r2SCAN+rVV10 run on Cr2Se2S (C2/c), (10-2) face finished: ionization energy = 5.55 eV
r2SCAN+rVV10 run on SmPtGeBr7 (Ibam) finished: V/N = 35.7 A^3/atom
r2SCAN+rVV10 run on CuTiO5Te (Pna21) finished: density = 5.66 g/cm^3, energy relative to the most stable decomposition products = 48 meV atom⁻¹, cohesive energy = 5.08 eV/atom
DFT-r2SCAN run on Al4Fe4Sr4Li8As11P (Cmm2) finished: density = 4.26 g/cm^3, energy relative to the most stable decomposition products = 43 meV atom⁻¹, cohesive energy = 3.56 eV/atom, Fermi-level density of states = 0.02 per eV per atom
r2SCAN+rVV10 run on Au3V2P3 (C2/m) finished: V/N = 14.9 A^3/atom
r2SCAN+rVV10 run on CSb3 (C2/m) finished: density = 6.08 g/cm^3, energy relative to the most stable decomposition products = 138 meV atom⁻¹, cohesive energy = 3.89 eV/atom, Fermi-level density of states = 0.07 per eV per atom
r2SCAN+D4 run on paratellurite (tellurium(IV) oxide) finished: E_f = -1.10 eV/atom [experiment: formation enthalpy = -77.69 kcal/mol, or -1.123 eV/atom (298 K)]
r2SCAN+rVV10 run on CuInO5As (P-1) finished: V/N = 12.1 A^3/atom
DFT-HSE06 run on Cs2Au2CdBi2 (Ibam) finished: calculated direct gap E_g^dir = 1.51 eV, bandgap calculated with spin–orbit coupling (SOC) = 1.35 eV
DFT-r2SCAN run on niobyl phosphate (NbPO5) (P42/m) finished: V/N = 10.6 A^3/atom [experiment: NbPO5 (P4/n): volume = 11.97 Å³/atom (298 K, diffraction)]
r2SCAN+rVV10 run on GaP3N6 (P212121) finished: net spin moment = 0.00 μB per atom
DFT-r2SCAN run on NiSr2N2 (I4/mmm), (110) face finished: ionization energy = 3.51 eV